DFT results

PW91 run on (010)-oriented CaAg surface (Cmcm, orthorhombic), film thickness 22.8 Å finished: computed band gap Eg = 0.00 eV
GGA-PBEsol run on (110)-oriented L21 MnRh₂Ge surface, film thickness 4.3 Å finished: computed band gap Eg = 0.00 eV
PBE0@PBE run on BiSbTe₃ (C2/m, monoclinic), 2D sheet, 2L finished: computed band gap Eg = 1.17 eV
HSE06@PBE run on (11-20)-oriented Mg₂PCl surface (P-6m2, hexagonal), film thickness 6.7 Å finished: computed band gap Eg = 2.40 eV
HSE06@PBE run on Ca3MgF8 (Pm-3m) finished: computed band gap Eg = 8.71 eV
HSE06@PBE run on wurtzite aluminium nitride finished: computed band gap Eg = 5.62 eV [observed: band gap 6.2 eV (2H, 300 K)]
PBE0+D4 run on ordered Cd₀.₅Hg₀.₅Se₀.₅Te₀.₅ (P3m1, trigonal) finished: computed band gap Eg = 0.71 eV
HSE06@PBE run on (101)-oriented bismuth oxyselenide surface (I4/mmm, tetragonal), film thickness 11.1 Å finished: computed band gap Eg = 2.11 eV
LDA (VWN) run on AuBr (P42/ncm), sheet, 2 layers finished: computed band gap Eg = 1.50 eV
GGA-PBEsol run on (100)-oriented HfCoNiSi₂ surface (P4/nmm, tetragonal), film thickness 5.5 Å finished: computed band gap Eg = 0.00 eV
LDA run on PbGeSSe (Pmn21), (010) surface, 11.5 Å film finished: computed band gap Eg = 0.61 eV
HSE06@PBE run on ordered AlAs₀.₅Sb₀.₅ (Cm, monoclinic) finished: computed band gap Eg = 1.10 eV
GGA-PBEsol run on (010)-oriented NbMo₅ surface (Cmmm, orthorhombic), film thickness 6.7 Å finished: computed band gap Eg = 0.00 eV
HSE06@PBE run on MoSeTe (P6₃mc, hexagonal), 2D sheet, 1L finished: computed band gap Eg = 1.74 eV
r²SCAN run on CSi₁₁ (C2, monoclinic) finished: computed band gap Eg = 0.56 eV
GGA-PBEsol run on (100)-oriented rutile molybdenum(IV) oxide surface, film thickness 4.6 Å finished: computed band gap Eg = 0.00 eV
mBJ run on rhombohedral cadmium metastannate finished: computed band gap Eg = 3.05 eV [observed: band gap 3.07 eV (ilmenite)]
HSE run on (11-20)-oriented wurtzite cadmium(II) telluride surface (P6₃mc, hexagonal), film thickness 6.9 Å finished: computed band gap Eg = 2.66 eV [observed: CdTe (wurtzite, P63mc): band gap 1.53 eV (nanostructure, micro-photoluminescence)]
GGA-PBEsol run on NaC (I41/acd), (110) surface, 4.7 Å film finished: computed band gap Eg = 3.81 eV
LDA run on ordered Cd₀.₂₅Hg₀.₂₅Zn₀.₅Se₀.₂₅S₀.₇₅ (Pm, monoclinic) finished: computed band gap Eg = 0.36 eV
HSE06@PBE run on ordered GaTe₀.₂₅Se₀.₃₇₅S₀.₃₇₅ (P3m1, trigonal) finished: computed band gap Eg = 0.78 eV
GGA-PBEsol run on (010)-oriented 2-manganese tetraphosphide surface (P-1, triclinic), film thickness 21.4 Å (remark: doubtful) finished: computed band gap Eg = 0.00 eV [observed: bulk MnP4 (monoclinic 8-layer (8L), C2/c): band gap 0.28 eV (single crystal, thermal gap, twice the resistivity activation energy, resistivity vs temperature)]
HSE06@PBE run on α-calcium difluoride finished: computed band gap Eg = 9.83 eV [observed: band gap 12.0 eV (fluorite)]
WC run on (11-20)-oriented BAlNP surface (R3m, rhombohedral), film thickness 9.5 Å finished: computed band gap Eg = 0.96 eV
HSEsol run on Sn₄Pb₃GeSe₈, 2D sheet finished: computed band gap Eg = 1.45 eV
r2SCANh run on In5GaAs6 (Cm) finished: computed band gap Eg = 0.54 eV
GGA-PBEsol run on (100)-oriented ordered TlAl₀.₅In₀.₅Se₂ surface (I-42m, tetragonal), film thickness 12.0 Å finished: computed band gap Eg = 0.73 eV
GGA-PBE run on ZnGeSn₂O₆ (R3, rhombohedral) finished: computed band gap Eg = 1.03 eV
GGA-PBE run on ordered BiSbSe₁.₅Te₁.₅, 2D sheet finished: computed band gap Eg = 0.92 eV
HSE06@PBE run on (10-10)-oriented SrCa₂F₆ surface (P-3m1, trigonal), film thickness 13.6 Å finished: computed band gap Eg = 7.71 eV
HSE run on Bi4S3Te3 (C2/m), sheet, 1 layer finished: computed band gap Eg = 0.99 eV [observed: bulk Bi2Te1.5S1.5 (alloy, R-3m): band gap 0.2 eV (ARPES at 10-80 K)]
GGA-PBE run on Li₇Sn₂ (Cmmm, orthorhombic) finished: computed band gap Eg = 0.00 eV